Computed values

DFT (r2SCAN) run on trigonal KLiBeF₄ (P31c) finished: net magnetic moment μ = 0.00 μB/atom
DFT (r2SCAN) run on orthorhombic K₂NiP₂ (Cmcm) finished: atomic volume = 25.1 Å^3/atom [expt.: volume 24.76 Å³/atom (diffraction)]
DFT (r2SCAN) run on monoclinic Tc₂Al₅ (C2/m) finished: formation energy per atom = -0.52 eV/atom
DFT (r2SCAN) run on monoclinic Sr₂CuReO₆ (P2₁/c) finished: ρ_calc = 6.84 g/cm³, crystal binding energy relative to isolated atoms = 5.45 eV/atom